LaRu2Si2 in I4/mmm (no spin) was studied in r²SCAN, where its heat of formation equals -0.94 eV per atom.
Within r²SCAN, dihafnium silicide in I4/mcm, #140 is found to have a heat of formation of -0.79 eV per atom. As measured, it has a formation enthalpy of -190 kJ/mol (298 K).
Within r²SCAN, RbTlO2 in R-3m, #166 is found to have a heat of formation of -1.12 eV per atom.
Gd3RuO7 in Cmc21, #36 was studied in HSE, where its heat of formation equals -2.79 eV per atom.
V3Si2O8 in Cmce, #64 was studied in r²SCAN, where its heat of formation equals -2.76 eV per atom.
gallium germanium telluride in R-3m, #166 was studied in r²SCAN+rVV10, where its heat of formation equals -0.28 eV per atom.
CaTaN2 in R-3m, #166 was studied in GGA-PBEsol, where its heat of formation equals -1.39 eV per atom. When it is measured, the formation enthalpy is -643.7 kJ/mol (powder, high-temperature oxide melt drop solution calorimetry).
Within r²SCAN, strontium hydroxide fluoride in Pmn21, #31 is found to have a heat of formation of -2.78 eV per atom.